{"formula": "LiMnS2", "sg": "R-3m, No. 166", "xc": "DFT (PBE)", "remark": "not the ground state", "volume [Å³ per atom]": 16.3}
{"formula": "Ta2NbWC4", "sg": "P-6m2, No. 187", "case": "-1% (0001) biaxial strain", "xc": "MACE-MPA-0 (machine-learned potential)", "volume [Å³ per atom]": 11.1}
{"formula": "4H-SiC", "case": "-0.8% (11-20) biaxial strain", "xc": "GFN1-xTB (tight binding)", "volume [Å³ per atom]": 11.2, "experiment": "unstrained SiC (R3m): volume = 10.33 Å³/atom (diffraction)"}
{"formula": "TaO2", "sg": "P63/mmc, No. 194", "xc": "r²SCAN+D3(BJ)-ATM", "density of states within about 0.2 eV of the Fermi level [states/eV per atom]": 0.850}
{"formula": "ordered Hf0.5Zr0.5N", "sg": "P4/mmm, No. 123", "case": "+0.8% (001) biaxial strain", "xc": "MACE-MPA-0 (machine-learned potential)", "volume [Å³ per atom]": 12.1}
{"formula": "HfSiO4", "sg": "P-4m2, No. 115", "case": "pressure: 5 GPa", "xc": "RPBE", "volume [Å³ per atom]": 10.3, "experiment": "HfSiO4 (I41/amd) at ambient pressure: volume = 10.73 Å³/atom (diffraction)"}
{"formula": "KBiO2", "sg": "P4mm, No. 99", "xc": "DFT-LDA", "remark": "doubtful: the cell is unstable against strain in DFT", "elastic constant C11 [GPa]": 67.45, "elastic constant C12 [GPa]": 123.6, "elastic constant C13 [GPa]": 29.68, "elastic constant C33 [GPa]": 53.72, "elastic constant C44 [GPa]": 28.56}
{"formula": "Na3CaYSe4", "sg": "P-43m", "xc": "DFT (PBEsol)", "mean electron effective mass [electron masses]": 0.37}